Computed values

monoclinic GaSbCl6 (space group P2_1/c) by HSE06+D3 => V/N 28.2 Å³/atom; vs lab value: volume 29.48 Å³/atom (diffraction)
monoclinic Zn3Be2Te5 (space group C2) by HSE06 => V/N 26.1 Å³/atom
rhombohedral MgHfS3 (space group R-3) by r²SCAN+rVV10 => V/N 20.6 Å³/atom
monoclinic Sr3Rh (space group C2/m) by r²SCAN+rVV10 => V/N 41.5 Å³/atom
columbite-type ZnV2O6 by r2SCAN => V/N 10.0 Å³/atom; vs lab value: ZnV2O6 (C2): volume 11.07 Å³/atom (diffraction)
rhombohedral ScSbO3 (space group R-3) by HSE06 => V/N 18.9 Å³/atom
orthorhombic Cs2SrCdBiAs (space group Pbam) by r²SCAN+rVV10 => V/N 35.6 Å³/atom
2H-LiTaS2 (space group P63/mmc) by r2SCAN => V/N 15.7 Å³/atom
trigonal CdGa4ON4 (space group P3m1), spin-restricted by r2SCAN => V/N 12.2 Å³/atom
monoclinic InGaSe3 (space group Cm) by r²SCAN+rVV10 => V/N 26.8 Å³/atom
monoclinic ordered HfTe0.75Se1.25 (space group Pm) by r2SCAN => V/N 29.2 Å³/atom
Ta3Ru5 (space group Pbam) by r2SCAN => V/N 15.2 Å³/atom
wurtz-stannite Cu2MgSiSe4 by r2SCAN => V/N 22.0 Å³/atom; vs lab value: volume 21.98 Å³/atom (293 K, diffraction)
trigonal Y3AgCuAuTe6 (space group P3) by HSE06 => V/N 30.4 Å³/atom
orthorhombic TiVO2 (space group Pbcm) by r²SCAN+U => V/N 10.1 Å³/atom
AgGeAsSe3 (space group Cc) by r2SCAN => V/N 24.4 Å³/atom
TiBe2Si2 (space group I4/mmm) by PBEsol => V/N 12.4 Å³/atom
MgGa2N2 (space group P3m1) by r2SCAN => V/N 12.8 Å³/atom
hexagonal Ni3In2Se (space group P-6m2) by r²SCAN+rVV10 => V/N 16.2 Å³/atom
tetragonal BaMgTe2 (space group I-42d) by r²SCAN+rVV10 => V/N 36.6 Å³/atom
RuCd2Sb (space group P42/mnm) by r2SCAN => V/N 22.5 Å³/atom
hexagonal AgNb6S8 (space group P-6) by PBEsol => V/N 17.2 Å³/atom
triclinic Li3Ag5Si4P8 (space group P1) by r2SCAN => V/N 18.1 Å³/atom
Rb3ReO5 (space group P2/c) by r²SCAN0 => V/N 21.6 Å³/atom
hexagonal Mg2TiB6 (space group P6/mmm) by r2SCAN => V/N 9.2 Å³/atom
rhombohedral TlPdSe2 (space group R-3m) by HSE06 => V/N 29.7 Å³/atom
YTh2H6 (space group I4/mmm) by r2SCAN => V/N 13.0 Å³/atom
hexagonal LuBO3 (space group P6_3/m) by PBE0 => V/N 14.1 Å³/atom; vs lab value: LuBO3 (R-3c): volume 11.31 Å³/atom (diffraction)
Cs4HgCdSn2 (space group P-1) by r²SCAN+rVV10 => V/N 47.5 Å³/atom
monoclinic KSbS2 (space group C2/c) by r2SCAN => V/N 29.9 Å³/atom
Ca2ZrNbO6 (space group P21/c) by r²SCAN+rVV10 => V/N 12.5 Å³/atom
rhombohedral Rb11Ag3O5 (space group R3m) by r²SCAN+rVV10 => V/N 26.0 Å³/atom